DFT results

| Formula | Space group | System | Method | Remark | Result | measured |
|---|---|---|---|---|---|---|
| Ag₁₁CuSn₄ | Pm | - | GGA-PBE | - | ΔEf -0.01 eV/atom | - |
| Hf₃NbN₄ | C2/m | -1.2% biaxial strain in the (010) plane | GGA-PBEsol | - | calculated band-gap energy 0.00 eV | - |
| Ge₈Si₇C | Cm | - | PET-OMat-S (machine-learned potential) | - | θD^el 435.1 K | - |
| molybdic oxide (MoO₃) | Cmcm | - | rev-vdW-DF2 | - | ΔE relative to P21/m 17.53 meV/atom | - |
| CoZnO₂ | Cm | - | GGA-PBEsol | - | unit-cell edge length a 5.484 angstrom; cell length b 3.190 angstrom; cell length c 5.245 angstrom; density ρ 5.657 g/cm³; mean distance to the closest neighbouring atom 1.930 angstrom; ∠(a, c) of the conventional cell 90.03 ° | - |
| Li₆LaYAs₄ | P2/m | - | GGA-PBE | - | calculated direct band gap 0.761 eV | - |
| ZrTiN2 | P4/mmm | - | LDA | - | ΔEf -2.10 eV/atom | - |
| AlB5P6 | Amm2 | - | r²SCAN+rVV10 | - | volume 17.5 Å3/atom | - |
| cubic tin monotelluride | - | - | GGA-PBEsol | - | density ρ 6.615 g/cm³; mean distance to the closest neighbouring atom 3.139 angstrom; unit-cell edge length a 6.277 angstrom; mean Sn-site bond distance (CN = 6) 3.139 angstrom | density = 6.5 g/cm³ (cubic, 298 K), a = 6.327 Å (β, cubic) |
| RuFe₂Co | P4/mmm | - | GGA-PBEsol | - | volume 11.7 Å3/atom | - |
| CdZnSiTe4 | Ama2 | - | GGA-PBE | doubtful: it includes the strain energy of another functional's geometry | ΔEf -0.25 eV/atom | - |
| mercurous tellurite (Hg₂TeO₃) | Pma2 | at 1.5 GPa | PBE+D3(BJ) | - | volume 18.3 Å3/atom | Hg2TeO3 (Pma2) at ambient pressure: volume = 19.69 Å³/atom (diffraction) |
| Hf4WC5 | R-3m | -1% biaxial strain in the (0001) plane | GGA-PBEsol | - | unit-cell edge length a 3.181 angstrom; cell length c 39.67 angstrom; density ρ 13.73 g/cm³; mean distance to the closest neighbouring atom 2.249 angstrom; minimum first-shell distance around Hf 2.267 angstrom; first-shell Hf bond distance (max.) 2.291 angstrom | - |
| vacancy-ordered double perovskite cesium hexachlorotellurate | - | at 2 GPa | MACE-MPA-0 (machine-learned potential) | - | volume 30.5 Å3/atom | Cs2TeCl6 (Fm-3m) at ambient pressure: volume = 31.65 Å³/atom (diffraction) |
| tetragonal moly disilicide | - | -1.2% uniaxial strain along [001] | GGA-PBEsol | - | calculated band-gap energy 0.00 eV | - |
| FePt₃ | P4/mmm | - | GGA-PBEsol | - | electronic density of states near the Fermi level (within about 0.4 eV) 0.935 states/eV per atom; maximum local spin moment 3.190 Bohr magnetons | FePt3 (Cu3Au type, Pm-3m): ordered moment = 3.3 μB (for Fe, atomically ordered, neutron diffraction) |